| crystal | symmetry | case | method | average volume per atom [Å^3/atom] | measured |
|---|---|---|---|---|---|
| cubic perovskite KTaO3 | - | - | GGA-PBE | 13.0 | volume = 12.69 Å³/atom (298 K, diffraction) |
| alpha-NaAlO2 | R-3m | - | GGA-PBE | 9.8 | - |
| Nb2RhCoAl4 | R-3m, rhombohedral | at a pressure of 12 GPa | GGA-PBE | 14.0 | - |
| In4Ga3AlN8 | P-4 | +1% biaxial strain in the (001) plane | GGA-PBEsol | 13.3 | - |
| h-BN | - | ε_biax = +1.5% in the (0001) plane | LDA | 9.0 | unstrained BN (P63/mmc): volume = 9.04 Å³/atom (diffraction) |
| ZrPtP2Br2 | Pm | - | rVV10 | 23.2 | - |
| AuAlTeSe | Pmm2 | at 8 GPa | r2SCAN+D3(BJ) | 21.1 | - |
| B2 NiMn | - | - | MACE-MPA-0 (machine-learned potential) | 12.6 | volume = 13.23 Å³/atom (diffraction) |
| B1 SrTe | - | - | rSCAN | 37.7 | - |
| WMoSi4 | C2/m | -1% biaxial strain in the (001) plane | PET-OMAD-S (machine-learned potential) | 13.1 | - |
| Fe9Co5Ni2 | P4/mmm, tetragonal | -1.2% [100] uniaxial strain | GGA-PBEsol | 11.0 | - |
| thortveitite-type Cd2As2O7 | - | -3.6% [001] uniaxial strain | MACE-MPA-0 (machine-learned potential) | 14.4 | unstrained Cd2As2O7 (C2/m): volume = 13.55 Å³/atom (293 K, diffraction) |
| Al4Se3S | P3m1 | - | r2SCAN+D3(BJ) | 24.1 | - |
| SrGaSi2 | P4/mmm, tetragonal | at a pressure of 0.5 GPa | revPBE | 21.5 | - |
| W2C | Pbcn | - | GGA-PBE | 12.6 | - |
| rock-salt YSe | Fm-3m | at 3 GPa | r²SCAN | 23.1 | YSe (Fm-3m) at ambient pressure: volume = 23.19 Å³/atom (diffraction) |
| Hg2SnSe4 | I-4 | - | PET-OMAD-S (machine-learned potential) | 27.6 | volume = 27.55 Å³/atom (diffraction) |
| Sn3Ge3Si2 | P3m1, trigonal | ε_biax = +0.5% in the (11-20) plane | GGA-PBEsol | 26.4 | - |
| SnSiGe2 | P3m1, trigonal | ε_biax = +0.8% in the (0001) plane | GFN1-xTB (tight binding) | 25.8 | - |
| TiSiO4 | P-42_1m, tetragonal | - | GGA-PBE | 9.3 | - |
| Ca2ScNbO6 | I4/m | - | SevenNet-l3i5 (machine-learned potential) | 12.8 | - |
| Sr2Eu3Ge10 | P-3m1, trigonal | - | PBE+U | 25.5 | - |
| SnGe3 | P-6m2, hexagonal | - | PET-MAD-S 1.6+D3(BJ) (machine-learned potential) | 25.7 | - |
| Pb3F5I | Cmc2_1, orthorhombic | - | r²SCAN | 20.3 | - |
| Cs | P63/mmc | - | PET-OMAD-S (machine-learned potential) | 115.5 | Cs (Im-3m): volume = 111.66 Å³/atom (78 K, diffraction) |
| TiPtSiGe | Pmc2_1, orthorhombic | ε_biax = +1.5% in the (001) plane | LAK | 16.7 | - |
| MoN | P6_3/mmc, hexagonal | +1.6% [0001] uniaxial strain | SevenNet-0 (machine-learned potential) | 10.3 | unstrained MoN (P63mc): volume = 10.01 Å³/atom (diffraction) |
| Ag3AsS3 | R3c, rhombohedral | ε_biax = -2.4% in the (0001) plane | PET-OMAD-S (machine-learned potential) | 20.3 | unstrained Ag3AsS3 (R3c): volume = 20.83 Å³/atom (35 K, diffraction) |
| SnZnS2 | P4mm, tetragonal | at a pressure of 2 GPa | rVV10 | 22.7 | - |
| purple plague (AuAl2) | Fm-3m | -1.5% uniaxial strain along [001] | PET-OMat-S (machine-learned potential) | 18.5 | unstrained AuAl2 (Fm-3m): volume = 18.00 Å³/atom (diffraction) |
| Zn3SSeTe | P3m1, trigonal | ε_biax = -1.5% in the (0001) plane | GGA-PBEsol | 22.6 | - |
| HgZnOSe | P3m1, trigonal | - | MACE-MPA-0 (machine-learned potential) | 19.2 | - |